Calculated properties

We ran r²SCAN on Mg2CdO3 in #10 and found that its volume per atom is 10.8 Å³/atom.
When RuO4 in #15 (biaxial ε∥ = +2%, (001) plane) is calculated with evGW0@r2SCAN, the calculated energy band gap is 5.30 eV.
When L12 FePd3 in #221 (uniaxial [110] strain of -2.4%) is calculated with PBEsol+SOC, the mean density of states in a window of roughly ±0.2 eV centred on EF is 0.904 states/eV per atom, the largest local magnetic moment (spin contribution) is 3.234 μB and the largest absolute orbital contribution to an atom's magnetic moment is 0.075 μB. As measured, unstrained FePd3 (Cu3Au type, Pm-3m) has an ordered moment of 2.7 μB (for Fe).
We ran HSE06 on CaMg2MnSe4 in Fmmm and found that its volume per atom is 21.9 Å³/atom.
When NiAuIn in Imma is calculated with LDA, the mean density of states in a window of roughly ±0.2 eV centred on EF is 0.459 states/eV per atom.
We ran HSE06 on HfZrTi2C2N2 in #12 and found that its volume per atom is 11.0 Å³/atom.
We ran HSE06 on Mg3Pb4S7 in #166 and found that its calculated lowest direct bandgap is 1.359 eV.
When La2MoO6 in #121 (under an applied pressure of 12 GPa) is calculated with HSE06, the calculated energy band gap is 4.82 eV. When La2MoO6 (I-42m) at ambient pressure is measured, the band gap is 3.65 eV (powder, absorption edge from reflection spectrum).
When SnGe in #38 is calculated with AM05 (remark: doubtful: it includes the strain energy of another functional's geometry), the formation energy is 0.13 eV/atom.
When Ti2ScN in R-3m (on the lattice of Ti2GaN) is calculated with HSE06, the C13 is 124.6 GPa, the C33 is 414.5 GPa, the C44 is 43.73 GPa, the Poisson's ratio from the Hill-averaged bulk and shear moduli is 0.336, the polycrystalline longitudinal sound velocity is 7.886 km s⁻¹ and the transverse acoustic velocity vT in polycrystalline form is 3.919 km s⁻¹.
We ran HSE06 on Ti2NbCo8Al in Fmmm (-1% biaxial strain in the (001) plane) and found that its mean density of states in a window of roughly ±0.4 eV centred on EF is 0.400 states/eV per atom.
We ran HSE06 on AgBSe2 in I-42d and found that its formation energy is -0.16 eV/atom.
We ran PET-OMAD-S (machine-learned potential) on W3Ti2Si2C7 in #160 (under an applied pressure of 3 GPa) and found that its volume per atom is 11.9 Å³/atom.
We ran PET-OMAD-S (machine-learned potential) on Au2SnSb in #227 and found that its polycrystalline shear modulus in the Voigt-Reuss-Hill approximation is 12.96 GPa, its Hill Young's modulus EH is 37.11 GPa, its ω_max(Γ) of the simulation cell is 128.8 1/cm, its energy per atom referenced to the R-3m atomic arrangement is 2.358 meV atom⁻¹ and its Poisson's ratio from the Hill-averaged bulk and shear moduli is 0.431.
When Pt2ZnSi2 in C2/m is calculated with HSE06, the mean density of states in a window of roughly ±0.2 eV centred on EF is 0.228 states/eV per atom, the polycrystalline shear modulus in the Voigt-Reuss-Hill approximation is 68.44 GPa, the Hill Young's modulus EH is 179.9 GPa, the Poisson's ratio from the Hill-averaged bulk and shear moduli is 0.314, the polycrystalline longitudinal sound velocity is 4.877 km s⁻¹ and the transverse acoustic velocity vT in polycrystalline form is 2.539 km s⁻¹.
We ran HSE06 on Ti2Ag2CoCuAl2 in #115 (remark: doubtful) and found that its largest local magnetic moment (spin contribution) is 1.957 μB.